First-principles data

Crystal; Space group; Case; Theory; Remark; Result; observed
K6MnO4; P63mc, hexagonal; spins alternating (0001) planes; PBE+U; -; magnetic moment 0.0 μB/atom; -
ε-gallium telluride; P-6m2, hexagonal; -; PBE+D3(BJ); -; volume 30 Å³/atom; GaTe (C2/m): volume = 29.94 Å³/atom (diffraction)
gallium nitride; P63/mmc, hexagonal; -; rev-vdW-DF2; -; formation energy -0.2 eV/atom; GaN (P63mc): formation enthalpy = -130 kJ/mol (a quantity whose measured values have been debated)
Na4Mn4PAs3; P4mm; +0.8% biaxial strain in the (100) plane; LDA; -; calculated band gap 0.2 eV; -
PtNiAl3; P3m1, trigonal; at 16 GPa; WC; -; density of states within about 0.2 eV of the Fermi level 0.195 states/eV per atom; -
WMoSTe3; P3m1; -1.2% uniaxial strain along [1-100]; rVV10; doubtful: the gap is so narrow that the bands may be inverted; hole mass (harmonic mean over directions) 1.171 m_e; -
ZrSn3S8; -; sheet, -2.4% biaxial strain in its plane; r2SCAN; -; ionization potential 6.8 eV; -
Pb2SnS2Se; Imm2; +1.5% biaxial strain in the (001) plane; PBEsol; -; "energy relative to the unstrained cell 3.623 meV/atom; mean in-plane stress, positive in tension 1.465 GPa"; -
Ba2TiSnO6; Amm2; on the lattice of Pb2TiSnO6; PBE; -; calculated smallest direct gap 2.911 eV; -
BiSbTe3; -; atomically thin sheet, +3% biaxial strain in its plane; PBE; -; "energy relative to the unstrained cell 11.73 meV/atom; mean in-plane stress, positive in tension 1.881 N/m"; -
R-niobium pentoxide; -; +2% uniaxial strain along [100]; GW (G0W0 from PBE); -; calculated smallest direct gap 4.167 eV; unstrained Nb2O5 (orthorhombic, Pbam): band gap = 3.5 eV
Tl3NbSe4; I-43m, cubic; -; HSE06; -; calculated band gap 2.9 eV; -